First-principles data

r2SCAN run on NbRh₃ in P6₃/mmc finished: volume = 14.4 Å³ per atom [experiment: NbRh3 (Pm-3m): volume = 14.34 Å³/atom (diffraction)]
r2SCAN run on Y₄SiTe₃ in Cmmm finished: shear modulus = 39 GPa, Young's modulus = 96 GPa
RPBE run on CaPd4Al in P4/mmm, (001) surface finished: adsorption energy of H by RPBE = -0.42 eV
r2SCAN run on BaAu₂SnS₄ in I222 finished: net moment = 0.00 μB per atom
r2SCAN+rVV10 run on Si₂O₃Se in Cm finished: energy of formation = -2.29 eV per atom
r2SCAN run on MnRuAl₂ in Fm3̄m finished: density = 6.42 g/cm³, energy above competing phases = 38 meV/atom, cohesive energy = 4.72 eV/atom, states at Fermi level = 0.42 per eV per atom
r2SCAN+rVV10 run on MgB₂S₄ in P4₂/m finished: energy of formation = -0.69 eV per atom
r2SCAN run on RbGd₂H₂S₂(011̄5) surface in R3̄m finished: surface energy = 0.47 J/m²
r2SCAN+rVV10 run on Mg₃BeB₁₆ in Pm finished: density = 2.38 g/cm³, energy above competing phases = 79 meV/atom, cohesive energy = 5.59 eV/atom
r2SCAN run on Hg₂Ti₃O₈ in C2/c finished: net moment = 0.00 μB per atom
r2SCAN run on CsRuIr₂As₃(0 0 1) surface in P2₁/m finished: surface energy = 0.18 J/m²
r2SCAN+rVV10 run on CsY₃F₁₀ in Fm3̄m finished: volume = 14.1 Å³ per atom
r2SCAN run on Pb₄Mg₂Nb₃SbO₂₀ in Pc finished: energy of formation = -2.00 eV per atom
a learned potential, on a structure that the potential relaxed and DFT didn't run on La₂Y₃Sn₃C in P6₃/mcm finished: volume by a learned potential, on a structure that it relaxed and DFT didn't = 26.58 Å³ per atom, formation energy by a learned potential, on a structure that it relaxed and DFT didn't = -0.760 eV per atom, energy above rivals by a learned potential, on a structure that it relaxed and DFT didn't = 98 meV per atom
r2SCAN run on KTaN2 in R-3m finished: bulk modulus = 142 GPa
r2SCAN+rVV10 run on RbY₂Te₃ in P6₃/mmc finished: volume = 34.4 Å³ per atom
r2SCAN run on Pr₂NiSn₆(1 3 0) surface in Cmmm, nonmagnetic calculation finished: surface energy = 0.82 J/m²
r2SCAN run on tantalum borate(1 1 4) surface in I4₁/a finished: ionization potential = 8.96 eV
r2SCAN run on Li₄Mg₂₄Zn₈Hf₃O₄₀ in P1 finished: shear modulus = 92 GPa, Young's modulus = 231 GPa
PBEsol run on Zr15WO9N16 in R3, (01-12) surface finished: surface energy = 1.91 J/m²
r2SCAN run on SrBe₃O₄ in P6̄2c finished: energy of formation = -2.99 eV per atom
r2SCAN run on Rb₁₃NaMgGe₁₆(0 1 0) surface in P2₁/c (remark: perhaps lowered by a distortion) finished: surface energy = 0.25 J/m²
r2SCAN run on Pt₃Si(1 5 1) surface in Cmcm finished: adsorption energy of whole H2O in r2SCAN = -0.44 eV
HSE06 run on Li2Sr(O2)2 in C2/m finished: net moment = 0.00 μB per atom
r2SCAN+rVV10 run on CsInSe₂ in C2/c finished: density = 4.78 g/cm³, energy above competing phases = -73 meV/atom, cohesive energy = 3.36 eV/atom
optB86b-vdW run on SrInI₂F in P4/nmm finished: computed least direct gap = 1.95 eV
r2SCAN+rVV10 run on CaBe₂As₂ in Pnma finished: energy of the cheapest swap of two unlike atoms = 4.08 eV
r2SCAN run on IrCu₂Zn in P4/nmm finished: net moment = 0.00 μB per atom
r2SCAN+rVV10, without spin-orbit coupling, over all directions run on LiSbO3 in R-3 finished: mean electron mass = 0.45 electron masses
r2SCAN run on ordered MgW₀.₅Mo₂.₅Se₄ in P1 finished: net moment = 0.00 μB per atom
r2SCAN+rVV10 run on Pd₂PtBi₂Sb in P6₃/mmc, neutral platinum monovacancy finished: change of the net moment by a vacancy = 0.00 μB
r2SCAN+rVV10, against HSE06's band edges run on ordered Hf₀.₅Zr₀.₅NI₀.₅Br₀.₅ in P2₁/m, carbon-for-nitrogen substitution finished: defect's deepest level, from the nearer band edge = 0.53 eV, defect's donor level, below the conduction-band bottom = 1.77 eV, defect's acceptor level, above the valence-band top = 0.53 eV, defect's classical barrier to capture = 0.55 eV, peak energy of the acceptor's emission = 1.04 eV